Task: estimate the r2SCAN result for MgSnP₂O₈ in No. 12.
Answer: E_f -2.43 eV/atom

Task: estimate the MS-B86bl result for NiCu₃ in No. 47.
Answer: E_f 0.03 eV/atom

Task: estimate the LDA result for BP in No. 194.
Answer: E_f 0.71 eV/atom
As measured, BP (cubic, F-43m) has a formation enthalpy of -29 kcal/mol (295 K, from violet phosphorus).

Q: What does r2SCAN give for KRh₂P₂ in No. 139?
A: The E_f is -0.85 eV/atom.

Q: What does r2SCAN+rVV10 give for TiCoSi in No. 189 (remark: doubtful: it includes the strain energy of another functional's geometry)?
A: The E_f is -0.76 eV/atom.

Q: What does HSE06 give for Li₂MgSnSe₄ in No. 10?
A: The E_f is -1.01 eV/atom.

Task: estimate the r2SCAN+SOC result for Ta₂NbMo₂Rh in No. 139.
Answer: E_f -0.29 eV/atom

Q: What does r2SCAN give for MgNi₄Sb in No. 216?
A: The E_f is -0.07 eV/atom.

Task: estimate the PET-OMat-S (machine-learned potential) result for Y₃Ru₂Zn in No. 123.
Answer: E_f -0.36 eV/atom

Q: What does r2SCAN+rVV10 give for Fe₂Co₃Ge in No. 164?
A: The E_f is -0.23 eV/atom.

Q: What does TM give for Fr2AgBiBr2Cl4 in I4/mmm?
A: The E_f is -1.41 eV/atom.

Q: What does LDA give for Zr₄InN₂S in No. 187?
A: The E_f is -1.69 eV/atom.

Q: What does PBEsol+D3(BJ) give for Mg₂Al₂Se₅ in No. 164 (remark: doubtful: it includes the strain energy of another functional's geometry)?
A: The E_f is -0.98 eV/atom.

Task: estimate the HSE06 result for luzonite Cu₃AsS₄.
Answer: E_f -0.31 eV/atom
In experiments on Cu3AsS4 (Pmn21), the formation enthalpy is -172.2 kJ/mol, or -0.2231 eV/atom (powder, 298 K, EMF).

Q: What does r2SCAN+D3(BJ) give for KLaSi₂O₆ in No. 225?
A: The E_f is -2.92 eV/atom.

Task: estimate the WC result for Sc₂Ru₃Pt in No. 166 (remark: doubtful: it includes the strain energy of another functional's geometry).
Answer: E_f -0.53 eV/atom